Q: What does r2SCAN+rVV10 give for Cs2LiYBi2 (space group Ibam)?
A: The net magnetic moment is 0.00 μB/atom.

Task: estimate the HSE06 result for rhombohedral K2Sr(CO3)2 (space group R-3m).
Answer: calculated band gap 5.79 eV

Task: estimate the r2SCAN result for triclinic K2Mo4O13 (space group P-1).
Answer: electronic permittivity by r2SCAN 3.40

Task: estimate the r2SCAN+rVV10 result for tetragonal KLa2GaS5 (space group I4/mcm).
Answer: volume 24.2 Å³/atom

Q: What does r2SCAN+rVV10 give for tetragonal Mn4SnTe2 (space group P4/nmm)?
A: The volume is 25.7 Å³/atom.

Task: estimate the PBE result for orthorhombic dichromium nitride (space group Pnnm) (no spin).
Answer: density 6.82 g/cm³, cohesive energy 4.89 eV/atom and states at Fermi level 1.05 per eV per atom
Measurements on Cr2N (P-31m) find a density of 6.51 g/cm³ (X-ray density). Measurements on Cr2N (hexagonal, P-31m) find a cohesive energy of 4.78 eV per atom (atomization enthalpy at 298 K, thermochemical cycle).

Q: What does HSE06 give for orthorhombic TlAgS2 (space group Pna21)?
A: The calculated least direct gap is 0.48 eV.

Task: estimate the r2SCAN+rVV10 result for rhombohedral KLiSc2Te4 (space group R-3m).
Answer: volume 28.8 Å³/atom

Task: estimate the PBEsol result for cubic NiV2S4 (space group Fd-3m).
Answer: net magnetic moment 0.11 μB/atom

Task: estimate the r2SCAN+U result for tetragonal NaTl2MnF6 (space group I4/mmm) (remark: the magnetic order is undecided).
Answer: largest atomic moment 3.30 μB, magnetisation 0.31 T and lead of parallel spins over the best other order 0.0 meV per magnetic atom

Task: estimate the r2SCAN+U result for monoclinic iron(II) oxide (space group P2).
Answer: lead of parallel spins over the best other order -45 meV per magnetic atom

Task: estimate the the RPA on formation and cohesion (on PBEsol's orbitals) result for tetragonal zirconium trialuminide (remark: from hcp Zr).
Answer: formation energy by the RPA -0.52 eV per atom
When ZrAl3 (I4/mmm) is measured, the formation enthalpy is -206 kJ/mol (at 298 K, by solution calorimetry).

Q: What does r2SCAN give for CaBe2Ge2-type GdIr2Si2?
A: The bulk modulus is 191 GPa.

Task: estimate the a test of r2SCAN+U's magnetic order (no splitting calculated) result for MnScO3 (space group Pnma).
Answer: mean altermagnetic splitting in HSE06 0.000 eV

Q: What does PBE give for Li13Si3 (space group C2/m)?
A: The volume is 15.2 Å³/atom.

Q: What does PBE give for orthorhombic CeTa2B6 (space group Immm) (no spin)?
A: The calculated band gap is 0.00 eV.